DFT results

C3H9Br2IS in C2/c, P = 2 GPa
functional: hybrid DFT (HSE06)
remark: doubtful: two programs disagree under PBEsol
lattice constant b: 9.442 Å
observed: C3H9Br2IS (C2/c): a = 15.057, b = 9.757, c = 14.982 Å (single crystal, 293 K, single-crystal X-ray diffraction, on the paper's own axes)

Ge6Se5Te in C2/m, +3% [100] uniaxial strain
functional: DFT (r2SCAN)
remark: doubtful: the cells may differ in a second way, such as a distortion that only some of them made, so their differences needn't come from the stated change
lattice constant b: 4.019 Å
lattice constant c: 11.56 Å
density: 5.617 g/cm³
mean distance to the nearest neighbour: 2.670 Å
shortest distance from Se to its first shell of neighbours: 2.583 Å
longest distance from Se to its first shell of neighbours: 3.207 Å

PtAuPb2 in Pmma
functional: DFT (r2SCAN)
remark: doubtful
lattice constant b: 4.164 Å
lattice constant c: 7.851 Å

C6F8O4 in P-1, P = 1.5 GPa
functional: rVV10
remark: doubtful
lattice constant b: 4.963 Å

C17H13F3O5S in P-1, P = 1 GPa
functional: rVV10
lattice constant b: 9.119 Å
lattice constant c: 10.96 Å
density: 1.735 g/cm³
mean distance to the nearest neighbour: 1.221 Å
shortest distance from O to its first shell of neighbours: 1.366 Å
longest distance from O to its first shell of neighbours: 1.607 Å

rubidium germanium chloride (RbGeCl3) in Pmn2_1
functional: hybrid DFT (HSE06)
remark: doubtful: two programs disagree under PBEsol
lattice constant b: 9.708 Å

C4H6O2S2 in P-1
functional: r2SCAN+D3(BJ)
lattice constant b: 5.670 Å
lattice constant c: 10.52 Å
density: 1.704 g/cm³
mean distance to the nearest neighbour: 1.204 Å
observed: a = 5.291, b = 5.784, c = 10.625 Å (single crystal, 153 K, single-crystal X-ray diffraction, on the paper's own axes)

C28H22O2S4 in P2_1/c
functional: r2SCAN+D3(BJ)
remark: doubtful: two programs disagree under rVV10
lattice constant b: 5.444 Å
observed: a = 10.771, b = 5.514, c = 20.877 Å (single crystal, 293 K, single-crystal X-ray diffraction, on the paper's own axes)

C8H6BrN3O2 in P-1, P = 4 GPa
functional: r2SCAN+D3(BJ)
remark: doubtful: two programs disagree under rVV10
lattice constant b: 9.204 Å
shortest distance from N to its first shell of neighbours: 1.049 Å

Cl4ORbV in C2
functional: r2SCAN+D3(BJ)
remark: doubtful: two programs disagree under rev-vdW-DF2
lattice constant b: 4.640 Å
lattice constant c: 6.924 Å

Al4N2AsSb in Pmm2, -1% biaxial strain in the (100) plane
functional: DFT (r2SCAN)
lattice constant b: 7.242 Å
lattice constant c: 5.339 Å

FK2N2 in C2/m
functional: DFT (r2SCAN)
remark: doubtful: two programs disagree under PBEsol
lattice constant b: 3.783 Å